Computed values

1. TaRe24Al4 (I-43m, no. 217), NM calculation: r2SCAN average volume per atom 15.1 Å^3/atom
2. Zn5In4Ga4S17 (I-4): r2SCAN+rVV10 average volume per atom 21.9 Å^3/atom
3. AlNbN2 (P63mc, no. 186): r2SCAN average volume per atom 10.7 Å^3/atom
4. chalcopyrite CuBTe2: r2SCAN+rVV10 average volume per atom 21.4 Å^3/atom
5. Fe5CoGa2 (P4/mmm, no. 123): r2SCAN average volume per atom 12.1 Å^3/atom
6. Y2Sc4WN8 (Cm): r2SCAN average volume per atom 12.8 Å^3/atom
7. LiTi2O2N (P63/mmc, no. 194): r2SCAN average volume per atom 9.4 Å^3/atom
8. sodium tantalum oxide (R-3c, no. 167): r2SCAN average volume per atom 11.8 Å^3/atom; vs experiment: NaTaO3 (Pnma): volume = 12.54 Å³/atom (diffraction)
9. ZrSn2O4 (P21/c): r2SCAN+rVV10 average volume per atom 15.8 Å^3/atom
10. (COS)(CO2)5 (Pc, no. 7): r2SCAN+rVV10 average volume per atom 14.9 Å^3/atom
11. Sr3Pt2 (R-3, no. 148): r2SCAN+rVV10 average volume per atom 29.1 Å^3/atom
12. Ti10Ge3Si3 (P-62m): r2SCAN average volume per atom 15.7 Å^3/atom
13. Ba3Fe2O7 (Ccce, no. 68): r2SCAN+U average volume per atom 14.1 Å^3/atom
14. AlTiVO4 (Imma, no. 74): r2SCAN average volume per atom 10.2 Å^3/atom
15. κ-gallia (Pna21, no. 33): r2SCAN average volume per atom 10.2 Å^3/atom; vs experiment: Ga2O3 (C2/m): volume = 10.44 Å³/atom (273 K, diffraction)
16. La6AgBi5 (C2/m, no. 12): r2SCAN average volume per atom 36.2 Å^3/atom
17. KBa7Bi2SbTe3 (P1, no. 1): r2SCAN+rVV10 average volume per atom 41.1 Å^3/atom
18. Sr3La3Zn2RuO12 (Cm, no. 8): r2SCAN average volume per atom 13.9 Å^3/atom
19. PdSn5Ge12O36 (C2, no. 5): r2SCANh average volume per atom 13.0 Å^3/atom
20. NaLaCO4 (Pnma, no. 62): r2SCAN+rVV10 average volume per atom 11.4 Å^3/atom
21. YAgBr2Cl2 (Cmmm, no. 65): HSEsol average volume per atom 29.2 Å^3/atom
22. BaSrC3 (P-1, no. 2): r2SCAN average volume per atom 19.0 Å^3/atom
23. Ba3O(TeO3)2 (P-1, no. 2): r2SCAN average volume per atom 21.1 Å^3/atom
24. Ba3AlO3NH2 (Pnma, no. 62): r2SCAN+rVV10 average volume per atom 16.1 Å^3/atom
25. CuZn6Be6GeS14 (R3, no. 146): r2SCANh average volume per atom 17.4 Å^3/atom
26. Co2Sn3 (C2/c): r2SCAN average volume per atom 19.0 Å^3/atom
27. rock-salt SrS (Fm-3m): r2SCAN+rVV10 average volume per atom 27.2 Å^3/atom; vs experiment: volume = 27.27 Å³/atom (diffraction)
28. Ba7Ga2Bi (Cmc21): r2SCAN+rVV10 average volume per atom 46.3 Å^3/atom
29. Y3MgN (Pm-3m, no. 221): r2SCAN+rVV10 average volume per atom 23.1 Å^3/atom
30. MgRhSn2 (C2/m, no. 12): r2SCAN average volume per atom 21.8 Å^3/atom
31. KNi4Sc16Ge4Te16 (P-6m2, no. 187): r2SCAN+rVV10 average volume per atom 26.4 Å^3/atom
32. K3Li2Ag4Sb3S12 (I-4, no. 82): r2SCAN+rVV10 average volume per atom 24.2 Å^3/atom